DFT results

We ran DFT (PBEsol) on Cd₃Al₂O₆ (R3m) and found that its E_f is -1.77 eV atom⁻¹.

We ran DFT (PBE) on Nb₂CoAl (F4̄3m) and found that its net spin moment is 0.48 μB per atom.

We ran PET-OMat-S (machine-learned potential) on GeSb2Te4 (R-3m) (-2.4% biaxial strain in the (0001) plane) and found that its average volume per atom is 29.7 A^3/atom.

We ran HSE06@PBE on GeSn₂N₄ (P2₁/m) and found that its calculated min. direct gap is 1.817 eV.

When ZrNiSn half-Heusler (-2% isotropic strain within the (001) plane) is calculated with AM05, the calculated band gap Eg is 0.46 eV. When unstrained ZrNiSn (half-Heusler, F-43m) is measured, the band gap is 0.5 eV (single crystal, angle-resolved photoemission spectroscopy).

When ordered Hf₀.₅Zr₀.₅Mo₂N₃ (R3) (+1.6% isotropic strain within the (0001) plane) is calculated with DFT (PBE), the average volume per atom is 11.0 A^3/atom.

When RuPdZnPb (P4mm) (-0.8% isotropic strain within the (001) plane) is calculated with DFT (PBEsol) (remark: without LO-TO splitting), the maximum zone-center phonon frequency (no LO-TO splitting) is 189 1/cm.

When Ti₃CN₂ (P3̄m1) (+0.5% isotropic strain within the (0001) plane) is calculated with DFT (PBE), the lattice parameter a is 3.039 Å, the lattice parameter c is 7.384 Å, the calculated density is 5.162 g/cc, the mean NN distance is 2.132 Å, the d_min(C–first shell) is 2.137 Å and the longest C bond length in the first coordination shell is 2.137 Å.

We ran HSE06@PBE on MgSn₅O₆ (P4mm) (+1.6% isotropic strain within the (001) plane) and found that its calculated min. direct gap is 2.079 eV.

We ran DFT (PBEsol) on HfSiO4 (P-4m2) and found that its calculated min. direct gap is 2.332 eV.

When CaAl₂TiO₆ (P4/mmm) is calculated with DFT (PBEsol), the E_f is -2.74 eV atom⁻¹.

When La₂YAl₃O₉ (Cmmm) is calculated with DFT (PBE), the average volume per atom is 10.8 A^3/atom.

We ran DFT (PBEsol) on ZrMo₃C₂N₂ (P3̄m1) (+2% isotropic strain within the (112̄0) plane) and found that its average DOS within approximately ±0.2 eV of the Fermi level is 0.353 states/eV per atom, its total energy per atom referenced to zero strain is 16.28 meV/atom and its average in-plane stress (σxx + σyy)/2 (tensile > 0) is 12.20 GPa.

When a sheet of PtTe2 is calculated with DFT (PBEsol), the calculated band gap Eg is 0.70 eV.

We ran DFT (PBEsol) on LiAg₃ (P6₃/mmc) (+2% isotropic strain within the (0001) plane) and found that its lattice parameter a is 5.745 Å, its lattice parameter c is 4.584 Å, its calculated density is 8.378 g/cc, its mean NN distance is 2.820 Å, its d_min(Li–first shell) is 2.820 Å and its longest Li bond length in the first coordination shell is 2.873 Å.

When PtSnV2Se8 (P3m1) is calculated with DFT (LDA), the net spin moment is 0.19 μB per atom.